DFT results

We ran DFT-r2SCAN on Y2Mo2O7 (Fd-3m) (-0.8% uniaxial strain along [001]) and found that its magnetization M is 0.36 μ_B/atom.
We ran DFT-PBEsol on Cu$_{2}$P$_{2}$O$_{7}$ (P2$_{1}$/c) and found that its magnetization M is 0.18 μ_B/atom.
When BaPbScTiO6 (F-43m) is calculated with PBEsol+U, the magnetization M is 0.00 μ_B/atom.
We ran DFT-r2SCAN on Hf$_{2}$CrMn (Fm$\bar{3}$m) and found that its magnetization M is 0.70 μ_B/atom.
When TiVCu (Cmmm) (using the HfTiCu cell parameters) is calculated with DFT-PBEsol, the magnetization M is 0.27 μ_B/atom.
We ran PBEsol+U on Sr$_{2}$Mn$_{2}$OSe$_{2}$F$_{2}$ (I4/mmm) (magnetic ordering: ferromagnetic) and found that its magnetization M is 1.11 μ_B/atom.
We ran LAK on TiMoReS$_{6}$ (P3m1) and found that its magnetization M is 0.10 μ_B/atom.
When CaMn$_{2}$As$_{2}$ (P4/nmm) is calculated with DFT-r2SCAN (remark: not the ground state), the magnetization M is 1.70 μ_B/atom.
When VFeIrNi (Pmmm) ((001)-plane biaxial strain: +0.5%) is calculated with DFT (LDA) (remark: doubtful), the magnetization M is 0.39 μ_B/atom.
We ran DFT-PBEsol on MnCu$_{2}$ (Immm) and found that its magnetization M is 1.22 μ_B/atom.
We ran DFT-r2SCAN on MoNi$_{3}$Cu$_{4}$ (P$\bar{4}$m2) and found that its magnetization M is 0.24 μ_B/atom.
When Ru$_{3}$RhCo$_{6}$ (P3m1) ([1$\bar{1}$00] axis strained uniaxially by +4.5%) is calculated with HSEsol, the magnetization M is 1.50 μ_B/atom.
When Co$_{3}$Pt$_{2}$Al$_{3}$ (R$\bar{3}$m) is calculated with r2SCAN+rVV10, the magnetization M is 0.67 μ_B/atom.
We ran DFT-r2SCAN on Fe6TlSn (P4/mmm) and found that its magnetization M is 1.91 μ_B/atom.
We ran r2SCAN+D3(BJ) on Sn2V2STe7 (P3m1) and found that its magnetization M is 0.17 μ_B/atom.
We ran DFT-HSE06 on HfMoSe3Te (Pm, No. 6) and found that its magnetization M is 0.35 μ_B/atom.
When Ti$_{3}$Co$_{5}$ (Cmmm) ([001] axis strained uniaxially by +0.5%) is calculated with DFT-PBEsol, the magnetization M is 0.08 μ_B/atom.
We ran DFT (LDA) on BaMoAsO6 (P-31c) and found that its magnetization M is 0.00 μ_B/atom.
When NpPt2Ge2 (I4/mmm) is calculated with DFT-HSE06 (remark: not the ground state; doubtful: it relaxed to a cell whose proportions differ from the given one's by over 8%), the magnetization M is 0.87 μ_B/atom.
When UBiTe (P4/nmm) is calculated with DFT-PBEsol, the magnetization M is 0.89 μ_B/atom. Measurements on UBiTe (P4/nmm) find a saturation moment per atom of 0.7333 μB (single crystal, along c, 2 K, VSM magnetisation against field).
When TaMnPd2 (I4/mmm) is calculated with WC (remark: not the ground state), the magnetization M is 0.66 μ_B/atom.
We ran DFT-PBEsol on GdMn$_{2}$Si$_{2}$ (I4/mmm) (+1.6% biaxial strain parallel to (001), zero out-of-plane strain) and found that its magnetization M is 2.09 μ_B/atom. Experimentally, unstrained GdMn2Si2 (tetragonal ThCr2Si2-type, I4/mmm) has a saturation moment per atom of 0.9 μB (5 K, vibrating sample magnetometry).
We ran LDA+U on NaPuCO5 (P63/mmc, No. 194) and found that its magnetization M is 0.38 μ_B/atom.
We ran DFT-PBEsol on CoAg$_{3}$Ti$_{3}$Al (C222) and found that its magnetization M is 0.22 μ_B/atom.